Calculated properties

Crystal, Space group, System, Theory, Result, experiment
Bi4Sb2S9, P21/m, "(100) surface, slab: large", DFT-r2SCAN, r2SCAN-calculated adsorption energy E_ads for CO -0.10 eV, -
Ga2CuZr, No. 123, (212)-oriented surface, DFT-r2SCAN, surface formation energy 1.7 J m⁻², -
ordered PtSe0.5S0.5, No. 115, -, DFT-r2SCAN, calculated energy band gap 0.5 eV, -
HfSi, No. 225, -, "a learned potential, on a structure that the potential relaxed and DFT didn't", "mean atomic volume of the structure optimised with a machine-learned potential and not with DFT 18.94 Å^3/atom; E_f (MLIP energy and geometry, not DFT-relaxed) -0.597 eV/atom; machine-learned force field energy above the hull of competing phases (MLFF-optimised geometry, not optimised by DFT) 259 meV/atom", "HfSi (Pnma): volume 16.97 Å³/atom (diffraction), formation enthalpy -142 kJ/mol, or -0.737 eV/atom (298 K)"
Sn3Rb, No. 194, -, r2SCAN+rVV10, volumetric mass density 5.25 g/cm³; decomposition energy ΔEd (compound minus competing phases) 69 meV/atom; energy of cohesion 2.97 eV/atom; Fermi-level density of states 0.35 per eV per atom, -
LiGaC2O6, No. 148, -, DFT-HSE06, calculated energy band gap 5.9 eV, -
InAuTe2, No. 121, -, DFT-r2SCAN, calculated smallest direct gap 1.47 eV; calculated electronic band gap Eg with SOC included 1.32 eV, -
Y3Pd2In3, P-62m, (10-10) surface, DFT-r2SCAN, surface formation energy 1.2 J m⁻², -
Al3Fe5B2, No. 127, -, DFT-r2SCAN, total magnetic moment per atom 0.0 Bohr magnetons per atom, -
Sm3GaC, Pnma, -, DFT-r2SCAN, bulk modulus 75 GPa, -
WFeLaCaO6, No. 1, -, r2SCAN+U, maximum local moment m_max 3.42 μB; net magnetization 0.00 T; energy gain of the FM state over the most stable alternative spin configuration -30 meV per magnetic atom, -
W2Cs3N5, No. 80, (120)-oriented surface, DFT-r2SCAN, workfunction 3.1 eV, -